Simulation summary

* MgIn2P2 (P63/mmc): PET-OMAD-S (machine-learned potential) GH 29.07 GPa, Young's modulus E in the Hill approximation 75.00 GPa, C11 104.6 GPa, C12 37.88 GPa, C13 35.15 GPa, C33 110.0 GPa
* tetragonal lanthanum ruthenium vanadium silicide LaRuVSi₂ (No. 119): r2SCAN volume 18 Å³/atom
* rhombohedral Li₂CsAsI₆ (No. 148): MACE-MPA-0 (machine-learned potential) formation energy -1.0 eV per atom
* tetragonal W-Al compound W₃Al (No. 123): r²SCAN-L DOS within ~0.2 eV of EF 0.692 states/eV per atom
* monoclinic In₂GeF₆ (No. 12), on the lattice of In2TiF6: PBEsol strong optical absorption onset E_onset at 10 μm⁻¹ 2.866 eV, reflectivity R(λ = 589 nm) 13.54 %, real part of the complex refractive index at 589 nm 2.164, Im(ñ) at 589 nm 0.000, real part of the complex refractive index at 193 nm 1.495, Im(ñ) at 193 nm 0.756
* rhombohedral YOF (R-3m): r²SCAN+D3(BJ) volume 13 Å³/atom; vs experiment: volume 13.10 Å³/atom (diffraction)
* rhombohedral Sc-Rh-Co-Mg compound Sc₄RhCo₂Mg (No. 166): r2SCAN formation energy -0.4 eV per atom
* tetragonal Mn-Pt-Fe compound MnPt₄Fe₅ (No. 83): PBEsol density 14.01 g/cm^3, ⟨dNN⟩ 2.621 Å, unit-cell edge length a 5.930 Å, cell length c 3.758 Å, avg. NN distance at the Fe site (12 neighbors) 2.654 Å
* orthorhombic distrontium cuprate (No. 71), +3% biaxial strain in the (100) plane: BEEF-vdW volume 16 Å³/atom; vs experiment: unstrained Sr2CuO3 (Immm): volume 14.54 Å³/atom (diffraction)
* tetragonal Ta-Ti compound Ta₄Ti₅ (No. 139): SG4 formation energy 0.1 eV per atom
* Cs2NiTeO6 (P-3m1), at 12 GPa: HSE06 unit-cell edge length a 5.897 Å, cell length c 4.925 Å, density 6.137 g/cm^3, ⟨dNN⟩ 2.092 Å, minimum first-shell distance around Ni 1.870 Å, first-shell Ni bond distance (max.) 1.870 Å
* cubic Nb₄Mn₄Ni₄Zn₃Ga (No. 215): PBEsol formation energy -0.1 eV per atom
* hexagonal indium lithium oxide InLiO₂ (No. 194), on the lattice of YLiO2: CAM-B3LYP calculated minimum direct energy gap 5.887 eV
* ZnLi7 (Fm-3m): PBEsol lowest optical phonon frequency at Γ (imaginary shown as negative) 86.10 cm-1
* tetragonal uranium silver phosphide UAgP₂ (No. 139): HSE06 calculated energy gap 0.0 eV
* Kr (Im-3m): HSE06+D3 calculated minimum direct energy gap 8.637 eV; vs experiment: Kr (solid, Fm-3m): band gap 11.7 eV (20 K, optical absorption)
* tetragonal Pt-Au-Al compound Pt₂AuAl (No. 123): PBEsol volume 15 Å³/atom
* monoclinic molybdenum rhenium sulfide MoReS₄ (No. 11), at 2 GPa: rev-vdW-DF2 calculated energy gap 0.0 eV
* K2PdF3Cl (Amm2): PBEsol (remark: without LO-TO splitting) highest phonon wavenumber at q = 0 (without LO–TO splitting) 511 cm-1
* trigonal Na₂Nb₂Se₃S (No. 156): HSE06 calculated energy gap 1.0 eV
* CoPt3Ni3 (Imm2), on the lattice of CoAu3Ni3: r2SCAN DOS within ~0.2 eV of EF 1.083 states/eV per atom, spin polarisation in the vicinity of the Fermi level -69.31 %, maximum site-projected spin moment 2.198 μ_B
* cubic Cs-Ba-Hg-Bi compound CsBaHgBi (No. 216): TM calculated minimum direct energy gap 0.977 eV
* rhombohedral C₄Cl₆ (No. 166), at 4.5 GPa: MACE-MPA-0+D3(BJ) (machine-learned potential) volume 18 Å³/atom
* rhombohedral Al₅N₃PAs (No. 160), on the lattice of Ga5N3PAs: rMS-RPBEl (remark: doubtful) DOS within ~0.2 eV of EF 0.077 states/eV per atom